In5As3SO2 in Pmm2; r2SCAN; cell parameter a 3.967 Å; b 12.54 Å; lattice constant c 5.811 Å; density 4.957 g/cm^3; mean nearest-neighbour (NN) spacing 2.321 Å; average distance from As to its 4 nearest neighbors 2.609 Å
MgSc₂SnO₆ (magnesium scandium tin oxide) in R3, 4 GPa; PBEsol; calculated bandgap energy 3.9 eV
Ti-Ta-Mo compound TiTaMo₂ in F4̄3m; PBEsol; c44 58.31 GPa; VRH Poisson's ratio 0.359; longitudinal wave velocity of the polycrystalline aggregate 5.284 km/s; isotropic aggregate VS 2.478 km/s; Debye temperature (elastic) 330.7 K
Au-In compound AuIn in P6₃/mmc; PBEsol; electronic DOS in a window of about ±0.2 eV centered on the Fermi energy 0.457 states/eV per atom; average Fermi velocity 9.670 10⁵ m/s; direction-averaged Drude plasma frequency 7.686 eV; ħω_p,ab 7.923 eV; c-axis Drude plasma frequency 7.190 eV; mean ρ0 × λ over crystal directions 9.407 10⁻¹⁶ Ω m²
Cu₃CdZn₂S₆ (copper cadmium zinc sulfide) in P3m1; PBEsol; electronic DOS in a window of about ±0.4 eV centered on the Fermi energy 0.518 states/eV per atom; G_VRH 21.59 GPa; Young's modulus E in the Hill approximation 59.48 GPa; c11 105.9 GPa; c12 67.23 GPa; c13 58.70 GPa
CsLiPdF₆ (cesium lithium palladium fluoride) in P312; r2SCAN; calculated bandgap energy 2.8 eV
Ag₂Al₂STeSe₂ in C2, +1% biaxial strain parallel to (001); PET-OMAD-S (machine-learned potential); cell volume per atom 25 A^3/atom
yttrium fluorosulfide in Pnma; PBEsol; cell volume per atom 20 A^3/atom; vs experiment: YSF (P63/mmc): volume 19.75 Å³/atom (diffraction)
Sr-La-Al compound SrLa₂Al₂ in Cmmm; PBEsol; min. optical phonon freq. at Γ (imag. as negative) 58.11 cm^-1; electron-phonon mass enhancement parameter λ 0.530; electronic mean free path ℓ at 300 K 3.052 nm
YAgTeSe in Cmm2; PBEsol+SOC; directionally averaged hole effective mass (harmonic mean) 0.465 m0
RbKPdBr2Cl2 in P2/m; PET-MAD-S 1.6 (machine-learned potential); isotropic aggregate VS 1.512 km/s; Debye temperature (elastic) 156.2 K
MgHgZn2Te4 in P3m1; HSE03; calculated Eg^dir 1.138 eV
Ba-Sr-Zn-In compound BaSrZn₂In₂ in P3̄m1; HSE12; calculated bandgap energy 0.0 eV
Ta-Nb-Mo compound Ta₂NbMo₃ in R3̄m; PET-OMAD-S (machine-learned potential); G_VRH 57.80 GPa; Young's modulus E in the Hill approximation 159.1 GPa; c11 302.2 GPa; c12 183.6 GPa; c13 166.2 GPa; c33 293.0 GPa
Mg-Au compound Mg₅Au in P4/mmm; HSE06; min. optical phonon freq. at Γ (imag. as negative) 74.58 cm^-1
In₄SnO₈ (indium tin oxide) in C2/m; MACE-MPA-0 (machine-learned potential); min. optical phonon freq. at Γ (imag. as negative) 61.65 cm^-1